DFT results

We ran r²SCAN on YAlSi₂O₇ (space group #5) and found that its formation energy per atom is -3.30 eV atom⁻¹.
We ran PET-OMAD-S (machine-learned potential) on Li₂PbAl (space group #123) and found that its incompressibility is 35 GPa.
We ran MACE-MPA-0 (machine-learned potential) on In₃Ga₂P₄As (space group #160) and found that its elastic stiffness coefficient c44 is 26.78 GPa, its Voigt-Reuss-Hill Poisson ratio ν_VRH is 0.302, its empirically predicted hardness H_V is 4.570 GPa, its longitudinal wave velocity of the polycrystalline aggregate is 4.845 km s⁻¹, its transverse elastic wave velocity in the polycrystal is 2.582 km s⁻¹ and its Debye temperature derived from elastic moduli is 293.8 K.
When In₄AsN₃ (space group #215) is calculated with LDA (remark: without LO-TO splitting), the highest Γ-point phonon frequency is 477 cm⁻¹.
We ran PET-OMat-S (machine-learned potential) on A15 Mo₃Os (-1.2% biaxial strain parallel to (001)) and found that its strain energy E_s is 7.165 meV per atom and its average in-plane stress (σ_xx + σ_yy)/2 (tensile > 0) is -6.452 GPa.
Experimentally, unstrained BiSCl (Pnma) has a volume of 25.79 Å³/atom (diffraction). We ran LDA on demicheleite-(Cl) (bismuth sulfochloride) (space group #62) (+1% biaxial strain parallel to (001)) and found that its volume per atom is 24.5 Å^3/atom.
We ran GGA-PBE on HoAs (space group Fm-3m) and found that its net spin moment is 1.92 μB per atom.
When SnGe₅N₈ (space group #6) (+2.4% biaxial strain parallel to (001)) is calculated with GGA-PBE, the theoretical smallest direct gap is 1.474 eV.
We ran GGA-PBEsol on Ta₃Ir₂Co₆Al (space group #8) (at 12 gigapascals) and found that its distance from Ta to its farthest first-shell neighbor is 3.128 Å and its relative volume change is -4.006 %.
When GaAl₅N₃As₃ (space group #156) is calculated with PET-OMat-S (machine-learned potential), the formation energy per atom is -0.47 eV atom⁻¹.
When Sr₂RuNbO₆ (space group #123) is calculated with SevenNet-0 (machine-learned potential), the formation energy per atom is -2.36 eV atom⁻¹.
When Sr₂ScNbO₆ (space group #38) is calculated with MACE-MPA-0 (machine-learned potential), the Hill-averaged shear modulus G_H is 58.82 GPa, the VRH Young's modulus is 152.2 GPa, the Voigt-Reuss-Hill Poisson ratio ν_VRH is 0.294, the longitudinal wave velocity of the polycrystalline aggregate is 6.432 km s⁻¹, the transverse elastic wave velocity in the polycrystal is 3.476 km s⁻¹ and the Debye temperature derived from elastic moduli is 479.7 K.
When Cs₂TiPAs (space group #71) (keeping the Cs₂ZrPAs lattice) is calculated with GGA-PBE, the electronic DOS in a window of about ±0.2 eV centered on the Fermi energy is 0.453 states/eV per atom, the near-E_F spin polarization is 8.79 % and the largest on-site spin moment is 0.754 μ_B.
We ran GGA-PBE on InHF₂ (space group #123) and found that its theoretical smallest direct gap is 2.097 eV.
When HgZnS2 (space group P3m1) is calculated with PBE+D3 (remark: doubtful: it includes the strain energy of another functional's geometry), the formation energy per atom is -0.54 eV atom⁻¹.
When V₂WTiO₈ (space group #6) is calculated with GGA-PBE (remark: doubtful), the largest on-site spin moment is 1.546 μ_B.
When KLiNb₂O₆ (space group #146) is calculated with WC, the theoretical E_gap is 2.54 eV.
Experimentally, unstrained HgSe (F-43m) has a volume of 28.07 Å³/atom (diffraction). When zinc blende mercury selenide (+4.5% biaxial strain parallel to (001)) is calculated with PBE+D3, the volume per atom is 29.7 Å^3/atom.
In the lab, unstrained PtSi (Pnma) shows a volume of 14.79 Å³/atom (diffraction). We ran MACE-MPA-0 (machine-learned potential) on MnP-type platinum silicide (-0.75% biaxial strain parallel to (010)) and found that its volume per atom is 15.1 Å^3/atom.
When TiVO4 (space group Cm) (+3% uniaxial strain along [010]) is calculated with GGA-PBE, the distance from Ti to its farthest first-shell neighbor is 2.140 Å and the mean strain normal to the load axis is -0.802 %.
Measurements on HCl (solid) at ambient pressure find a density of 1.503 g/cm³ (78 K). We ran r2SCAN+D3(BJ) on hydrogen chloride (HCl) (space group #107) (at 3 gigapascals) and found that its lattice constant a is 3.549 Å, its unit cell dimension c is 4.869 Å, its density is 1.974 g/cc and its average distance from each atom to its closest neighbor is 1.284 Å.
When a two-dimensional crystal of ZrMoS₄ (ε_biax = +3.6% in plane) is calculated with optB88-vdW, the CBM depth below vacuum is 6.29 eV.
We ran LDA on SnGeS₂ (space group #31) (at 2 gigapascals) and found that its lowest zone-centre optic mode frequency (negative when imaginary) is 54.77 cm⁻¹.
Experimentally, ZnTe (F-43m) has a Poisson's ratio of 0.3 (isotropic average of measured elastic constants) and a longitudinal speed of sound of 3.8 km/s (298 K). Experimentally, ZnTe (zincblende, F-43m) has a Debye temperature of 223 K (from elastic constants, low-temperature limit). When wurtzite zinc telluride is calculated with SevenNet-0 (machine-learned potential), the elastic stiffness coefficient c44 is 13.74 GPa, the Voigt-Reuss-Hill Poisson ratio ν_VRH is 0.338, the longitudinal wave velocity of the polycrystalline aggregate is 3.414 km s⁻¹, the transverse elastic wave velocity in the polycrystal is 1.688 km s⁻¹ and the Debye temperature derived from elastic moduli is 182.4 K.
We ran GGA-PBE on Sr₂RuSnO₆ (space group #127) (remark: doubtful) and found that its formation energy per atom is -2.12 eV atom⁻¹.
We ran LAK on CdZn3O4 (space group P3m1) (+1.5% biaxial strain in the (0001) plane, other dimensions held) (remark: doubtful: it includes the strain energy of another functional's geometry) and found that its strain energy E_s is -12.00 meV per atom.
As measured, BaMnSb2 (I4/mmm) has an ordered moment of 3.95 μB (for Mn, at 4 K, by neutron diffraction, on a single crystal). We ran r²SCAN on BaMnSb₂ (space group #139) and found that its largest on-site spin moment is 4.154 μ_B.
When a two-dimensional crystal of SnZnTe₂ is calculated with GGA-PBE (remark: doubtful), the valence band maximum below the vacuum level is 4.22 eV.
We ran RPBE on In₂Al₂O₃S₃ (space group #146) (remark: doubtful: it includes the strain energy of another functional's geometry) and found that its formation energy per atom is -1.11 eV atom⁻¹.
We ran optB88-vdW on WCoPtNi (space group #47) (keeping the FeCoPtNi lattice) (remark: doubtful) and found that its mean Fermi velocity ⟨v_F⟩ is 2.466 10⁵ m/s.
When cadmium metastannate (CdSnO₃) (space group #12) (+1% biaxial strain parallel to (010)) is calculated with GGA-PBEsol, the strain energy E_s is 1.470 meV per atom and the average in-plane stress (σ_xx + σ_yy)/2 (tensile > 0) is 1.941 GPa.
When silver selenide (Ag₂Se) (space group #225) (-2.4% biaxial strain parallel to (001)) is calculated with PBE+D3(BJ), the strain energy E_s is 0.361 meV per atom and the average in-plane stress (σ_xx + σ_yy)/2 (tensile > 0) is -0.136 GPa.